Computed values

GGA-PBEsol gives Pt2VSi (space group #11) an atomic volume of 14.4 A^3/atom. GGA-PBE gives CdTe (space group #181) a crystallographic density D_x of 6.174 g/cm^3, a ⟨d_NN⟩ of 2.896 angstrom, a unit-cell parameter a of 4.619 angstrom, a unit-cell edge length c of 10.48 angstrom and a ⟨d_NN⟩ (Cd site, 4-fold coordination) of 2.896 angstrom. When CdTe (cubic, F-43m) is measured, the density is 5.8544 g/cm³ (single crystal, 298 K). PBEsol+D3(BJ) predicts that ordered Si0.5Ge2.5N4 (space group #6) (-3% (001) biaxial strain) has a calculated band gap of 2.71 eV. GGA-PBE predicts that RuCo (space group P3m1) has a crystallographic density D_x of 10.70 g/cm^3, a ⟨d_NN⟩ of 2.524 angstrom, a unit-cell parameter a of 2.649 angstrom, a unit-cell edge length c of 12.26 angstrom and a ⟨d_NN⟩ (Co site, 12-fold coordination) of 2.587 angstrom. LDA gives Pb5Ge11 (space group #156) (+3% (0001) biaxial strain) a density of states within about 0.4 eV of the Fermi energy of 0.208 states/eV per atom. GW (G0W0@PBE) gives AlTaO4 (space group #65) a calculated band gap of 3.54 eV. PBE+D3(BJ) predicts that AuAlCl4 (space group #12) has a reciprocal of the direction-averaged inverse hole effective mass of 2.739 m0. PET-OMAD-S (machine-learned potential) gives CaZn2Sb2 (space group #164) an atomic volume of 24.7 A^3/atom. Measurements on it find a volume of 25.50 Å³/atom (diffraction). GW (G0W0@PBE) predicts that ScBi2AlO6 (space group R3) has a calculated band gap of 3.87 eV. PET-OMat-S (machine-learned potential) predicts that Ti2WNiSi4 (space group #6) has a lowest q = 0 optical phonon frequency ν_opt (minus sign if imaginary) of 105.5 cm^-1. LDA gives L12 NbRu3 a density of states within about 0.2 eV of the Fermi energy of 1.153 states/eV per atom and a mean magnitude of the group velocity on the Fermi surface of 4.748 10⁵ m/s. GGA-PBEsol gives Sc4Al3N7 (space group #71) (+1.2% (001) biaxial strain) a unit-cell parameter a of 3.059 angstrom, a lattice parameter b of 4.419 angstrom, a unit-cell edge length c of 21.13 angstrom, a crystallographic density D_x of 4.172 g/cm^3, a ⟨d_NN⟩ of 2.122 angstrom and a smallest first-neighbour distance of aluminum of 2.042 angstrom. GGA-PBE predicts that Al7P3As4 (space group #5) (-2% (001) biaxial strain) (remark: doubtful) has a m_e* of 0.33 m0. PET-OMat-S+D3(BJ) (machine-learned potential) gives ordered Hf0.5Zr0.5Se2 (space group #12) (shear strain of +6.75% between the [010] and [001] directions) a strain energy E_s of 15.71 meV atom⁻¹ and a shear component of the stress tensor of 3.081 GPa. GGA-PBEsol predicts that PbZn2N2 (space group #164) has a ΔH_f of 0.28 eV/atom. GGA-PBEsol gives Fe3Rh3AsP2 (space group #6) a density of states within about 0.2 eV of the Fermi energy of 0.737 states/eV per atom, a degree of spin polarisation around E_F of -77.74 % and a highest spin magnetic moment among all atomic sites of 2.353 μB.